Computed values

When ordered MgAu<sub>2</sub>Se<sub>1.5</sub>S<sub>2.5</sub> (P1) is calculated with DFT (r2SCAN) (remark: doubtful), the hole conductivity effective mass (directional harmonic mean) is 1.253 m_0.

We ran SCAN+rVV10 on CdHfO<sub>3</sub> (R-3) and found that its heat of formation is -2.87 eV atom⁻¹.

We ran r²SCAN+SOC on Mg<sub>4</sub>RhAg (P4/mmm) and found that its volume per atom is 17.9 Å³/atom.

When TiMoSe<sub>3</sub>Te (P3m1) is calculated with r²SCAN+rVV10, the heat of formation is -0.84 eV atom⁻¹.

When ordered Hf<sub>0.5</sub>Zr<sub>0.5</sub>SnO<sub>4</sub> (Immm) is calculated with evGW0@r²SCAN, the calculated band-gap energy is 4.35 eV.

We ran PET-OMAD-S (machine-learned potential) on PdAg<sub>7</sub> (Fm-3m) and found that its G<sub>H</sub> is 42.22 GPa, its Young's modulus (Voigt–Reuss–Hill average) is 113.8 GPa, its elastic stiffness constant C<sub>11</sub> is 158.2 GPa, its elastic stiffness constant C<sub>12</sub> is 107.5 GPa, its elastic stiffness constant C<sub>44</sub> is 59.48 GPa and its ν<sub>VRH</sub> is 0.347.

When Bi<sub>5</sub>SbWO<sub>12</sub> (P1) is calculated with AM05, the calculated band-gap energy is 2.23 eV.

When Ge<sub>2</sub>O<sub>3</sub> (R-3) is calculated with DFT-LDA, the elastic stiffness constant C<sub>13</sub> is 12.73 GPa, the elastic stiffness constant C<sub>33</sub> is 37.63 GPa, the elastic stiffness constant C<sub>44</sub> is 5.81 GPa and the ν<sub>VRH</sub> is 0.281.

When HfTiP (P-62m) is calculated with DFT (PBEsol), the lowest ω<sub>opt</sub>(Γ) (< 0 if imaginary) is 115.1 cm^-1, the e-ph resistivity at 300 K (I ∥ ab) is 85.49 micro-ohm cm, the phonon-limited resistivity along the c axis at 300 K is 109.2 micro-ohm cm, the EPC constant λ is 0.391 and the mean free path l<sub>e</sub> of conduction electrons at 300 K is 3.191 nm.

When Ag<sub>8</sub>Al (I4/mmm) (+3% (110) biaxial strain) is calculated with DFT-LDA, the calculated band-gap energy is 0.00 eV.

When VIr<sub>3</sub> (Pmmn) is calculated with BLYP, the near-Fermi-level density of states (DOS, window half-width ≈ 0.2 eV) is 0.621 states/eV per atom.

When Ca2CuO3 (Immm) is calculated with hybrid DFT (HSE06) (remark: without LO-TO splitting), the ω<sub>max</sub>(Γ) is 649 cm^-1. Experiment gives it a highest zone-centre phonon of 670 cm⁻¹ (powder, FTIR transmission).

We ran PET-MAD-S 1.6 (machine-learned potential) on BaZnGaSi<sub>2</sub> (I-4m2) (remark: without LO-TO splitting) and found that its ω<sub>max</sub>(Γ) is 344 cm^-1.

When Ti<sub>4</sub>AlSb (P-1) is calculated with DFT (r2SCAN), the near-Fermi-level density of states (DOS, window half-width ≈ 0.4 eV) is 0.809 states/eV per atom.

When Nb<sub>6</sub>V (C2/m) is calculated with N12, the volume per atom is 17.1 Å³/atom.

When HfZrSi (P6<sub>3</sub>/mmc) is calculated with hybrid DFT (HSE06), the calculated band-gap energy is 0.00 eV.

We ran hybrid DFT (HSE06) on Cs<sub>2</sub>SrMnBr<sub>6</sub> (P-3m1) and found that its net spin moment is 0.50 μ_B/atom.

When GaIn3As2PSb (Cm) is calculated with DFT-LDA, the volume per atom is 26.7 Å³/atom.

We ran PET-OMAD-S (machine-learned potential) on In<sub>2</sub>STe<sub>2</sub> (Imm2) and found that its G<sub>H</sub> is 13.62 GPa, its Young's modulus (Voigt–Reuss–Hill average) is 33.65 GPa, its ν<sub>VRH</sub> is 0.235, its longitudinal sound velocity v<sub>l</sub> (polycrystalline) is 2.696 km/s, its transverse acoustic velocity v<sub>T</sub> in polycrystalline form is 1.587 km/s and its Debye temperature derived from elastic moduli is 165.4 K.

When AgAu3Sn (Cm) is calculated with r²SCAN-L (remark: doubtful: it includes the strain energy of another functional's geometry), the heat of formation is -0.02 eV atom⁻¹.

When Ta<sub>3</sub>Mo<sub>2</sub> (R-3m) is calculated with optB88-vdW, the near-Fermi-level density of states (DOS, window half-width ≈ 0.2 eV) is 0.714 states/eV per atom.

When NbC (Cmcm) is calculated with DFT (r2SCAN) (remark: without LO-TO splitting), the ω<sub>max</sub>(Γ) is 575 cm^-1.

We ran DFT (PBEsol) on In2AlP2Sb (Cm) and found that its lowest ω<sub>opt</sub>(Γ) (< 0 if imaginary) is 48.34 cm^-1, its isotropic average of the lattice thermal conductivity tensor at 300 K is 13.16 W/m·K and its average κ<sub>L</sub> at 300 K (isotopically pure) is 13.24 W/m·K.

When IrRe<sub>3</sub> (Pm-3m) is calculated with r²SCAN-L, the heat of formation is -0.08 eV atom⁻¹.